{"formula": "cubic WMg6 intermetallic", "sg": "Fm-3m, cubic", "xc": "EAM (force field)", "volume per atom [Å^3/atom]": 23.9}
{"formula": "rhombohedral Sn7S5SeTe", "sg": "R3m, rhombohedral", "xc": "DFT-PBEsol", "volume per atom [Å^3/atom]": 25.0}
{"formula": "orthorhombic SnGeO4", "sg": "Cmmm, orthorhombic", "case": "biaxially strained by +2.4% in the (100) plane", "xc": "mBEEF", "volume per atom [Å^3/atom]": 11.1}
{"formula": "hexagonal La3Rh2NiSn3 intermetallic", "sg": "P-62m, hexagonal", "xc": "DFT-PBEsol", "volume per atom [Å^3/atom]": 21.9}
{"formula": "orthorhombic titanium vanadium carbide (Ti3VC4)", "sg": "Cmmm, orthorhombic", "xc": "DFT-r2SCAN", "volume per atom [Å^3/atom]": 9.8}
{"formula": "C4H6N2Se3", "sg": "P21/c", "xc": "rVV10", "volume per atom [Å^3/atom]": 13.3}
{"formula": "monoclinic chromium tungsten boride (Cr3WB4)", "sg": "Pc, monoclinic", "case": "biaxially strained by +1.2% in the (001) plane", "xc": "DFT-r2SCAN", "volume per atom [Å^3/atom]": 9.0}
{"formula": "hexagonal MnFe3 intermetallic", "sg": "P6_3/mmc, hexagonal", "xc": "MEAM (force field)", "volume per atom [Å^3/atom]": 11.9}
{"formula": "trigonal Au4Ga3Bi3 intermetallic", "sg": "P3m1, trigonal", "case": "biaxially strained by -1% in the (0001) plane", "xc": "MACE-MPA-0 (machine-learned potential)", "volume per atom [Å^3/atom]": 24.1}
{"formula": "orthorhombic MgSiN2", "case": "at p = 4 GPa", "xc": "DFT-PBEsol", "volume per atom [Å^3/atom]": 10.4}
{"formula": "alpha-NbO2", "sg": "I41/a", "case": "at 6 GPa", "xc": "DFT-PBEsol", "volume per atom [Å^3/atom]": 11.3, "lab value": "NbO2 (I41/a) at ambient pressure: volume = 11.68 Å³/atom (diffraction)"}
{"formula": "monoclinic cadmium mercury zinc sulfide (CdHg2ZnS4)", "sg": "C2, monoclinic", "xc": "DFT-PBEsol", "volume per atom [Å^3/atom]": 23.6}
{"formula": "orthorhombic sodium actinium lead sulfide (NaAcPb2S4)", "sg": "F222, orthorhombic", "xc": "DFT-r2SCAN", "volume per atom [Å^3/atom]": 26.8}
{"formula": "triclinic hafnium titanium zirconium oxide (HfTiZr2O2)", "sg": "P1, triclinic", "case": "at p = 4.5 GPa", "xc": "MACE-MPA-0 (machine-learned potential)", "volume per atom [Å^3/atom]": 14.7}
{"formula": "hexagonal Ti5Ta intermetallic", "sg": "P-62m, hexagonal", "case": "ε_[0001] = +2.4%, uniaxial", "xc": "DFT-PBEsol", "volume per atom [Å^3/atom]": 17.0}
{"formula": "trigonal Mg2Y3In intermetallic", "sg": "P-3m1, trigonal", "xc": "PET-OMat-S (machine-learned potential)", "volume per atom [Å^3/atom]": 27.0}
{"formula": "V2Co4PtGeSi4", "sg": "I4mm", "case": "at 7.5 GPa", "xc": "PET-OMat-S (machine-learned potential)", "volume per atom [Å^3/atom]": 11.6}
{"formula": "cubic rhenium silicide (Re3Si)", "sg": "Fm-3m, cubic", "xc": "SevenNet-l3i5 (machine-learned potential)", "volume per atom [Å^3/atom]": 14.2}
{"formula": "hexagonal Zr3Co2Cu3 intermetallic", "sg": "P-62m, hexagonal", "xc": "MACE-MPA-0 (machine-learned potential)", "volume per atom [Å^3/atom]": 16.0}
{"formula": "rhombohedral Ga5B2P4Sb3", "sg": "R3m, rhombohedral", "xc": "MACE-MPA-0 (machine-learned potential)", "volume per atom [Å^3/atom]": 21.3}
{"formula": "trigonal Pb5ZnSTe5", "sg": "P3m1, trigonal", "xc": "DFT-r2SCAN", "volume per atom [Å^3/atom]": 40.7}
{"formula": "rhombohedral yttrium bromide (YBr3)", "sg": "R-3, rhombohedral", "xc": "MACE-MPA-0+D3(BJ) (machine-learned potential)", "volume per atom [Å^3/atom]": 34.5}
{"formula": "rhombohedral potassium vanadium sulfide (KVS2)", "sg": "R3m, rhombohedral", "xc": "PET-OMat-S (machine-learned potential)", "volume per atom [Å^3/atom]": 20.9}
{"formula": "tetragonal MnFeCo3Ni3 intermetallic", "sg": "P4mm, tetragonal", "case": "biaxially strained by +2.4% in the (001) plane", "xc": "PET-OMat-S (machine-learned potential)", "volume per atom [Å^3/atom]": 11.3}
{"formula": "ZrNiZnSi2", "sg": "I-4m2", "xc": "DFT-PBEsol", "volume per atom [Å^3/atom]": 14.1}
{"formula": "cubic silver chromium manganese selenide (AgCr4MnSe8)", "sg": "F-43m, cubic", "case": "biaxially strained by -2.4% in the (001) plane", "xc": "PET-OMat-S (machine-learned potential)", "volume per atom [Å^3/atom]": 21.3}
{"formula": "triclinic C8H16N2O8S2", "sg": "P-1, triclinic", "case": "at p = 6 GPa", "xc": "r²SCAN+D3(BJ)", "volume per atom [Å^3/atom]": 7.5, "lab value": "C8H16N2O8S2 (P-1) at ambient pressure: volume = 9.32 Å³/atom (295 K, diffraction)"}
{"formula": "hexagonal UCoAl4 intermetallic", "sg": "P-62m, hexagonal", "case": "ε_[0001] = +3%, uniaxial", "xc": "DFT-r2SCAN", "remark": "doubtful", "volume per atom [Å^3/atom]": 16.7, "lab value": "unstrained UCoAl4 (P-62m): volume = 16.61 Å³/atom (293 K, diffraction)"}
{"formula": "Mn3WO6", "sg": "R-3", "case": "-1% uniaxial strain along [11-20]", "xc": "rSCAN", "remark": "not the ground state", "volume per atom [Å^3/atom]": 11.7, "lab value": "unstrained Mn3WO6 (R-3): volume = 11.96 Å³/atom (diffraction)"}
{"formula": "orthorhombic La4GeZrO10", "sg": "Amm2, orthorhombic", "xc": "DFT-r2SCAN", "volume per atom [Å^3/atom]": 16.9}
{"formula": "CaTiIrAl", "sg": "P4/nmm", "case": "-1.5% biaxial strain in the (110) plane", "xc": "PET-OMat-S (machine-learned potential)", "volume per atom [Å^3/atom]": 17.2}
{"formula": "TiWCo9Cu", "sg": "R3m", "xc": "SevenNet-0 (machine-learned potential)", "volume per atom [Å^3/atom]": 11.7}